DFT results

K2Au2SnS4 (P-1)
functional: PBE0
remark: it relaxed far from the starting structure
theoretical least direct gap: 4.10 eV

lithium fluoride
functional: revPBE
isotropic shear modulus: 39.5 GPa
isotropic Young's modulus: 96.8 GPa
isotropic Poisson's ratio: 0.224
elastic constant C11: 89.4 GPa
elastic constant C12: 43.1 GPa
elastic constant C13: 43.1 GPa
expt.: shear modulus 48 GPa (cubic, polycrystal, 293 K), Young's modulus 91 GPa, Poisson's ratio 0.216 (NaCl structure, polycrystal, 298 K, Voigt-Reuss-Hill average of single-crystal constants, from single-crystal elastic constants), C11 111.2 GPa (300 K), C12 42 GPa (cubic, single crystal, 298 K)

Cr2O3 (R-3c)
functional: B3LYP
remark: in its own antiferromagnetic order
net moment: 0.0 μB per atom

bunsenite (nickelous oxide)
functional: GGA-PBE
highest phonon at Γ with LO-TO splitting: 422 cm⁻¹
LO phonon at Γ: 422 cm⁻¹
expt.: zone-centre LO phonon 580 cm⁻¹ (298 K, green NiO, infrared)

BaGa2Si2O8 (No. 15)
functional: HSE06+D3
energy of formation: -2.7 eV per atom

FeTe2O5Br (No. 14)
functional: B3LYP
Debye temperature: 207 K

AuBe5-type ZrNi5 (No. 216)
functional: PBE+D3
lattice constant a: 6.631 Å
expt.: a = 6.707 Å (AuBe5 type, powder)

monoclinic digallium trisulfide
functional: SCAN
volume: 22 Å³ per atom
expt.: volume 21.34 Å³/atom (294 K, diffraction)

antifluorite sodium monoxide
functional: vdW-DF3-opt2
lattice constant a: 5.528 Å
expt.: a = 5.55 Å (fluorite, X-ray diffraction)

Er2CdS4 (Fd-3m), on the r2SCAN structure
functional: r²SCANh
remark: 4f levels left out
theoretical least direct gap: 2.16 eV
expt.: band gap 1.8 eV (spinel)

lanthanum orthovanadate (No. 14)
functional: revPBE+D3
lattice constant a: 6.726 Å
lattice constant b: 7.288 Å
lattice constant c: 8.407 Å
cell angle β: 125.84 degrees
expt.: b = 7.276, c = 6.717 Å (monoclinic monazite, 300 K, P21/n setting, powder XRD, on the paper's own axes)

orthorhombic silicon monophosphide, on the r2SCAN+rVV10 structure
functional: r²SCANh
theoretical band gap: 1.9 eV
expt.: band gap 1.71 eV

weissbergite (thallium antimony disulfide)
functional: r²SCAN
electronic permittivity: 8.39
expt.: electronic permittivity 10.732 (300 K, refractive index dispersion)

braunite (Mn7SiO12)
functional: vdW-DF3-opt2
spin moment of Mn: 3.85 μB

FeB-type TiSi (Pnma)
functional: HSE
volume: 15 Å³ per atom

Li2Mo2O5(SeO3)2 (No. 31)
functional: revPBE+D3
volume: 13 Å³ per atom

beryllium aluminium oxide (No. 62), on the r2SCAN structure
functional: G0W0@HSE06
theoretical band gap: 10.3 eV
expt.: band gap 9.0 eV (chrysoberyl, single crystal)

demicheleite-(Cl) (bismuth thiochloride)
functional: r²SCAN0
energy of formation: -0.8 eV per atom
expt.: formation enthalpy -207.5 kJ/mol (powder, 298 K, decomposition pressure measurements)

La4FeSb2Se10 (Pbcm)
functional: r²SCAN+rVV10
lattice constant a: 15.621 Å
lattice constant b: 7.931 Å
lattice constant c: 13.853 Å
expt.: a = 15.596, b = 7.869, c = 13.96 Å (293 K, diffraction, on the paper's own axes)

zircon-type terbium(III) phosphate
functional: PBEsol, at 300 K with vibrations, on the crystal relaxed again in that
volume: 12 Å³ per atom
expt.: volume 12.19 Å³/atom (diffraction)

1T-ZrS2 (P-3m1)
functional: r²SCAN+rVV10
static permittivity: 30
expt.: static permittivity 34.5 (CdI2 type, in the basal plane, 298 K, from oscillator fit to reflectance, infrared reflectance)

skutterudite CeFe4P12
functional: vdW-DF2
isotropic shear modulus: 107 GPa
isotropic Young's modulus: 245 GPa
isotropic Poisson's ratio: 0.144
elastic constant C11: 264 GPa
elastic constant C12: 40.1 GPa
elastic constant C13: 40.1 GPa

sodium chlorate (No. 198)
functional: r²SCAN+rVV10
cohesive energy: 2.99 eV per atom

orthorhombic caesium lead bromide
functional: BEEF-vdW
energy of formation: -1.4 eV per atom